La3PdIn11 in P4/mmm | DFT (r2SCAN) | lattice constant a 4.768 Å | lattice constant c 17.13 Å
VAgO₃ in P1 | DFT (r2SCAN) | lattice constant a 3.553 Å | lattice constant b 8.012 Å | lattice constant c 9.222 Å
WTaS₄ in Pmmn | r²SCAN+D3(BJ) | lattice constant a 3.247 Å | lattice constant b 12.21 Å | lattice constant c 5.642 Å
ilmenite-type ZnSnO3 in R-3, Se substituting for Sn, 1 in 8 | DFT (r2SCAN) | lattice constant a 5.282 Å | lattice constant c 14.17 Å | mean distance from the doped site to its 6 nearest neighbours 2.118 Å | change in volume per atom 0.133 %
alpha-P₃N₅ in C2/c | hybrid DFT (HSE06) | lattice constant a 8.123 Å | lattice constant b 5.864 Å | lattice constant c 9.171 Å
Mn₂Ti₃Zr in P4/mmm, Co_Mn, 25% Co | DFT (r2SCAN) | lattice constant a 2.995 Å | lattice constant c 10.26 Å | mean distance from the doped site to its 8 nearest neighbours 2.575 Å | change in volume per atom -0.730 %
Nb₄TiC₄ in I4/m | DFT (r2SCAN) | lattice constant a 7.019 Å | lattice constant c 4.483 Å | density 7.029 g/cm³ | mean distance to the nearest neighbour 2.094 Å | shortest distance between two atoms 2.083 Å
HfSHBr, 2D form | DFT (r2SCAN) | lattice constant a 3.523 Å | height between the outermost atoms 3.498 Å
NiPt₂Co in Cm, Au_Ni (site 3 of 3), 1 in 12 | DFT (r2SCAN) | lattice constant a 5.408 Å | lattice constant b 5.408 Å | lattice constant c 11.34 Å | mean distance from the doped site to its 12 nearest neighbours 2.731 Å | change in volume per atom 1.218 %
Ge₂As₂Te₅ in P3̄m1, Pd_Ge, 25% Pd | r²SCAN+rVV10 | lattice constant a 4.105 Å | lattice constant c 16.30 Å | mean distance from the doped site to its 6 nearest neighbours 2.783 Å | change in volume per atom -3.682 %
Al₃Y₂Si₂ in C2/m, Ta_Y, 1 in 8 | DFT (r2SCAN) | lattice constant a 10.01 Å | lattice constant b 3.997 Å | lattice constant c 6.566 Å | mean distance from the doped site to its 11 nearest neighbours 2.934 Å | change in volume per atom -3.050 %
NbTi₂Zr₄N₇ in R3̄m, Sc_Zr (site 2 of 2), 25% Sc | DFT (r2SCAN) | lattice constant a 3.147 Å | lattice constant c 53.97 Å | mean distance from the doped site to its 6 nearest neighbours 2.239 Å | change in volume per atom -1.044 %
PdPt₆Mg in Fm3̄m, Al_Mg, 1 in 4 | DFT (r2SCAN) | lattice constant a 7.848 Å | mean distance from the doped site to its 12 nearest neighbours 2.750 Å | change in volume per atom -0.277 %
Cu₈Au₃ in C2/m | DFT (r2SCAN) | lattice constant a 8.376 Å | lattice constant b 3.719 Å | lattice constant c 9.669 Å | density 12.57 g/cm³ | mean distance to the nearest neighbour 2.620 Å | β of the conventional cell 105.4 °
wurtzite GaAs in P63mc | DFT (r2SCAN) | lattice constant a 3.994 Å | lattice constant c 6.587 Å; vs lab value: a = 3.989, c = 6.564 Å (powder)
AgC₂N₂H₄S in P1̄ | hybrid DFT (HSE06) | lattice constant a 6.116 Å | lattice constant b 6.628 Å | lattice constant c 7.440 Å
LaBaNO in Pca2₁ | hybrid DFT (HSE06) | lattice constant a 7.343 Å | lattice constant b 8.533 Å | lattice constant c 6.019 Å
CoPt3 in Pm-3m, Ga substituting for Pt, 16.7% Ga | DFT (PBEsol) | lattice constant a 3.812 Å | mean distance from the doped site to its 12 nearest neighbours 2.696 Å | change in volume per atom -1.545 %
CuPdPtCo in P4mm, Ni_Co, 1 in 8 | DFT (r2SCAN) | lattice constant a 2.723 Å | lattice constant c 7.171 Å | mean distance from the doped site to its 12 nearest neighbours 2.655 Å | change in volume per atom -0.047 %
tetragonal U₃Si, Ge_Si, 12.5% Ge | DFT (r2SCAN) | lattice constant a 5.963 Å | lattice constant c 8.546 Å | mean distance from the doped site to its 12 nearest neighbours 3.023 Å | change in volume per atom 0.384 %
Sn5GeSe6 in C2/m | DFT (r2SCAN) | lattice constant a 7.307 Å | lattice constant b 12.63 Å | lattice constant c 7.294 Å | density 5.963 g/cm³ | mean distance to the nearest neighbour 2.915 Å | β of the conventional cell 109.4 °
SnZnCu₂S₃Se in P1 | DFT (r2SCAN) | lattice constant a 5.481 Å | lattice constant b 5.485 Å | lattice constant c 6.709 Å
LaC8 in P6/mmm | DFT (r2SCAN) | lattice constant a 4.990 Å | lattice constant c 4.713 Å | density 3.840 g/cm³ | mean distance to the nearest neighbour 1.580 Å | mean distance from C to its 3 nearest neighbours 1.440 Å
Al₂GaIn₄As₇ in Cm, Sb_As (site 3 of 7), 1 in 21 | DFT (r2SCAN) | lattice constant a 13.91 Å | lattice constant b 4.200 Å | lattice constant c 12.61 Å | mean distance from the doped site to its 4 nearest neighbours 2.680 Å | change in volume per atom 1.180 %